Calculated properties

the scandium zinc indium oxide ScZnInO4 in R3m (+3% biaxial strain in the (0001) plane, other dimensions held) was studied in LDA, where its E(ε) − E(0) equals 27.62 meV per atom and its avg. in-plane stress (+ = tension) equals 11.15 GPa.
Within PBE, the lutetium tantalum oxide LuTaO4 in P21 (remark: without LO-TO splitting) is found to have a highest Γ-point phonon frequency of 766 cm-1.
Ga5As3Sb2 in R3m was studied in PET-OMAD-S (machine-learned potential), where its volume equals 25 Å3/atom.
CsCl-type LiAg in Pm-3m was studied in PBEsol, where its isotropic Poisson ratio (VRH) equals 0.366.
CSi9 in Cm was studied in PBE, where its volume equals 18 Å3/atom.
Within GW (G0W0@PBE), NaBr2F in P4/mmm is found to have a calculated electronic band gap of 2.5 eV.
Within PBEsol, rock-salt MoN (on the lattice of TiN) is found to have an average nearest-neighbor distance of 2.103 Å and an avg. NN distance at the Mo site (6 neighbors) of 2.103 Å.
Within PBE, the hafnium vanadium silicide HfVSi2 in Cmmm is found to have a volume of 15 Å3/atom.
the Th-Rh compound ThRh2 in P63/mmc was studied in PET-OMat-S (machine-learned potential), where its volume equals 19 Å3/atom. Experimentally, ThRh2 (P63/mmc) has a volume of 18.09 Å³/atom (diffraction).
PtTaRu2 in Fm-3m was studied in PBE, where its density equals 15.56 g/cm^3, its average nearest-neighbor distance equals 2.716 Å, its lattice parameter a equals 6.273 Å and its avg. NN distance at the Pt site (8 neighbors) equals 2.716 Å.
Within PBEsol, the hafnium zirconium oxide Hf3ZrO8 in P-4m2 (-0.8% biaxial strain in the (100) plane) (remark: doubtful) is found to have a hole eff. mass (directional harmonic avg.) of 1.135 m0.
the hafnium tantalum oxide HfTaO4 in R-3m was studied in PBEsol (remark: doubtful: it includes the strain energy of another functional's geometry), where its heat of formation equals -2.9 eV per atom.